L10 NiFe (space group P4/mmm), +1.5% (001) biaxial strain, out-of-plane dimension fixed by EAM (force field) -> E_strain 4.467 meV per atom, mean biaxial stress (tension positive) 4.093 GPa
monoclinic Sc4In2GaAlN8 (space group Cm) by PBEsol (remark: doubtful) -> electron effective mass 0.43 m0
PtGeAs (space group F-43m) by MACE-MPA-0 (machine-learned potential) -> polycrystalline longitudinal elastic wave velocity v_l 3.986 km/s, polycrystalline shear wave velocity 1.695 km/s, θ_D from elastic constants 213.7 K
L12 ScIr3 (space group Pm-3m), on the lattice of ScPt3 by PBE -> density of states N(E) averaged over approximately E_F ± 0.2 eV 1.120 states/eV per atom, average band velocity magnitude at E_F 3.683 10⁵ m/s
trigonal TiSi3O8 (space group P3), external pressure of 1.5 GPa by PBE -> directional harmonic mean hole mass ⟨1/m_h*⟩⁻¹ 1.890 m0
ZrSiC2 (space group P63mc), -3% biaxial strain in the (10-10) plane, other dimensions held by HSE06@PBE (remark: doubtful: the k-points may have missed a band edge, or a crossing of bands) -> theoretical E_g 1.32 eV
cubic lead titanate (space group Pm-3m) by r²SCAN -> Voigt-Reuss-Hill Poisson ratio ν_VRH 0.271, polycrystalline longitudinal elastic wave velocity v_l 6.394 km/s, polycrystalline shear wave velocity 3.586 km/s, θ_D from elastic constants 517.2 K; vs expt.: PbTiO3 (tetragonal perovskite, P4mm): Poisson's ratio = 0.2; PbTiO3 (P4mm): Debye temperature = 337 K (polycrystal, calorimetric, specific heat)
monoclinic AgInCl4 (space group C2/m) by PET-OMAD-S+D3(BJ) (machine-learned potential) (remark: without LO-TO splitting) -> top zone-centre optical mode 295 cm-1
trigonal Hf2TiC3 (space group P-3m1) by PET-MAD-S 1.6 (machine-learned potential) -> elastic constant C44 185.6 GPa, Voigt-Reuss-Hill Poisson ratio ν_VRH 0.184, polycrystalline longitudinal elastic wave velocity v_l 6.643 km/s, polycrystalline shear wave velocity 4.133 km/s, θ_D from elastic constants 596.5 K
tetragonal Hg3SeTe2 (space group I-4m2), fixed Cd3SeTe2 cell by HSE06 -> theoretical E_g 0.00 eV
monoclinic ZrSi3Ge4 (space group Cm) by PBE -> density of states N(E) averaged over approximately E_F ± 0.2 eV 0.212 states/eV per atom
rhombohedral ZrMoN2 (space group R-3m) by PET-OMat-S (machine-learned potential) -> elastic constant C44 185.6 GPa, Voigt-Reuss-Hill Poisson ratio ν_VRH 0.381, polycrystalline longitudinal elastic wave velocity v_l 6.902 km/s, polycrystalline shear wave velocity 3.030 km/s, θ_D from elastic constants 457.6 K
Ba3ZrNbSnO9 (space group Amm2) by TPSS (remark: doubtful) -> density of states N(E) averaged over approximately E_F ± 0.4 eV 0.208 states/eV per atom
rhombohedral Sc3AlO6 (space group R3) by PBEsol -> E_f -3.44 eV atom⁻¹
trigonal Ga2AlAs3 (space group P3m1) by HSE06@PBE -> theoretical smallest direct gap 1.729 eV
KSbN2O8 (space group R-3), +1.5% biaxial strain in the (0001) plane by PET-OMat-S (machine-learned potential) -> E_strain 2.068 meV per atom, mean biaxial stress (tension positive) 1.727 GPa
orthorhombic VTa2NbO8 (space group Cmm2), biaxially strained by +1% in the (001) plane by PBEsol -> a 6.798 Å, lattice parameter b 6.864 Å, c-axis length 5.900 Å, crystal density 7.645 g cm⁻³, mean nearest-neighbour distance 2.004 Å, shortest O–neighbor distance in the first coordination shell 1.986 Å
orthorhombic RuWO5 (space group Amm2), biaxially strained by +0.75% in the (100) plane by WC (remark: doubtful: it includes the strain energy of another functional's geometry) -> E_strain -0.010 meV per atom
PtCoOSe (space group R3m), -0.8% biaxial strain in the (0001) plane by PET-OMat-S (machine-learned potential) -> E_strain 1.022 meV per atom, mean biaxial stress (tension positive) -1.378 GPa
monoclinic AgAl3 (space group C2/m) by WC (remark: doubtful: the k-mesh, or the interpolation on it, may be too coarse) -> density of states N(E) averaged over approximately E_F ± 0.2 eV 0.324 states/eV per atom
CaCdMn2Bi4 (space group Pmm2) by PBEsol -> magnetic moment 0.02 μB per atom
trigonal InGa2N3 (space group P3m1), biaxially strained by -1% in the (0001) plane by PBEsol -> a 3.259 Å, c-axis length 16.30 Å, crystal density 6.564 g cm⁻³, mean nearest-neighbour distance 1.965 Å, shortest Ga–neighbor distance in the first coordination shell 1.919 Å, maximum first-shell bond length around gallium 1.983 Å
trigonal PbZnSSe (space group P3m1) by r²SCAN -> directional harmonic mean hole mass ⟨1/m_h*⟩⁻¹ 0.676 m0
cubic gallium(II) sulfide (GaS) (space group F-43m) by vdW-DF-cx -> volume 25.7 Å³ per atom; vs expt.: GaS (P63/mmc): volume = 21.57 Å³/atom (diffraction)